SG4 run on orthorhombic Sr₂SnO₄ in Fddd finished: calculated electronic band gap = 2.47 eV [observed: Sr2SnO4 (Cmce): optical gap 4.6 eV (roughly, at an unstated temperature, by optical absorption)]
PBEsol run on monoclinic ZnSb₂O₆ in C2/m, at 5 GPa finished: harmonic mean of the directional hole effective masses = 1.294 m_0
r²SCAN+rVV10 run on FeWS2Se2 in C2/m finished: net magnetization = 0.50 μB per atom
BLYP run on trigonal RbHgTlCl₆ in P312 finished: lowest optical phonon frequency at Γ (imaginary shown as negative) = 32.76 cm-1
HSE06 run on Ba2FePbO6 in Fm-3m, at 12 GPa (remark: not the ground state) finished: calculated electronic band gap = 0.00 eV
PBEsol run on rhombohedral Ga₄N₃P in R3m finished: enthalpy of formation = -0.37 eV per atom
PET-OMat-S (machine-learned potential) run on hexagonal PdCoNi₂Ge₂ in P-6m2 (remark: without LO-TO splitting) finished: highest-frequency Γ mode without LO–TO splitting = 278 cm-1
PBEsol run on NbSnTe₄, nanosheet finished: work function = 5.03 eV